Calculations on GaBN2 [P-62m] with rev-vdW-DF2 yield an atomic volume of 11 Å³/atom. Calculations on Mg₃O₄Zn [#187] with rigid-ion Morse (force field) yield an atomic volume of 11 Å³/atom. With PET-OMat-S (machine-learned potential), we obtain for CdMgTe₄Zn₂ [#8] (biaxial ε∥ = +1.5%, (001) plane) an atomic volume of 33 Å³/atom. Calculations on PtGe (platinum monogermanide) [#166] with DFT (PBE) yield an atomic volume of 22 Å³/atom. Experiment gives PtGe (Pnma) a volume of 16.08 Å³/atom (diffraction). Calculations on BiKO₂ [#166] with DFT-LDA yield an atomic volume of 17 Å³/atom. When BiKO2 (C2/c) is measured, the volume is 18.92 Å³/atom (diffraction). With MACE-MPA-0 (machine-learned potential), we obtain for Ta3Ir3Ge2Si [P-6] an atomic volume of 15 Å³/atom. Calculations on FeSc₆Te₂ [#189] with DFT (PBEsol) yield an atomic volume of 21 Å³/atom. Calculations on Al₂AsBi₂In [#8] with r²SCAN+D4 yield an atomic volume of 30 Å³/atom. With PBE+D3(BJ), we obtain for Mo4SeTe7 [Pm] (-0.5% uniaxial strain along [100]) an atomic volume of 24 Å³/atom. Calculations on CaCr₂O₁₀P₂ [#70] with PBE+U yield an atomic volume of 11 Å³/atom. With WC, we obtain for RuTa [#123] (uniaxially strained by +2.4% along [100]) an atomic volume of 16 Å³/atom. When unstrained RuTa (P4/mmm) is measured, the volume is 15.37 Å³/atom (diffraction). With DFT (PBE), we obtain for CaO₆SrTi₂ [#38] an atomic volume of 12 Å³/atom. Calculations on CuAu-I ordered As₂GaIn with DFT (PBEsol) yield an atomic volume of 26 Å³/atom. Calculations on AlGa₃N₄ [#156] with GFN1-xTB (tight binding) yield an atomic volume of 13 Å³/atom. With DFT (PBE), we obtain for Ga₂InN₄Sc [#160] an atomic volume of 11 Å³/atom. Calculations on B₂CdSbSc₆ [#123] (uniaxially strained by +3.6% along [001]) with PET-OMAD-S (machine-learned potential) yield an atomic volume of 20 Å³/atom. Calculations on GeHf₂NbO₈ [#12] with DFT (PBE) yield an atomic volume of 11 Å³/atom. Calculations on cubic lanthanum aluminium oxide [#221] (uniaxially strained by +1.6% along [111]) with PET-OMat-S (machine-learned potential) yield an atomic volume of 11 Å³/atom. Experimentally, unstrained LaAlO3 (Pm-3m) has a volume of 11.08 Å³/atom (diffraction). Calculations on WP [I41md] with PET-OMat-S (machine-learned potential) yield an atomic volume of 15 Å³/atom. Experiment gives WP (Pnma) a volume of 14.39 Å³/atom (diffraction). With SevenNet-l3i5 (machine-learned potential), we obtain for orthorhombic ZnSiN2 [Pna21] an atomic volume of 11 Å³/atom. Calculations on Al₃Pd₅ [#55] (biaxial ε∥ = -3%, (010) plane) with MEAM (force field) yield an atomic volume of 13 Å³/atom. Calculations on Al₆AsP₃Sb₂ [#6] with SevenNet-0 (machine-learned potential) yield an atomic volume of 24 Å³/atom. With DFT (PBE), we obtain for L10 IrV (biaxial ε∥ = +1.5%, (001) plane) an atomic volume of 14 Å³/atom. In the lab, unstrained IrV (P4/mmm) shows a volume of 14.00 Å³/atom (diffraction). Calculations on WAl3 [I4/mmm] with r2SCAN meta-GGA yield an atomic volume of 15 Å³/atom.